GW (G0W0 from PBE) gives MgZnO₂ in No. 160 (+2.4% (0001) biaxial strain) a calculated min. direct gap of 3.277 eV. As measured, MgZnO2 (alloy, P63mc) has a band gap of 4.5 eV (film).

PET-OMat-S (machine-learned potential) gives spinel cadmium thiochromite (-0.5% (001) biaxial strain) (remark: without LO-TO splitting) a highest optical phonon frequency at Γ of 372 1/cm. As measured, unstrained CdCr2S4 (cubic spinel, Fd-3m) has a highest zone-centre phonon of 396 cm⁻¹ (single crystal, Raman scattering).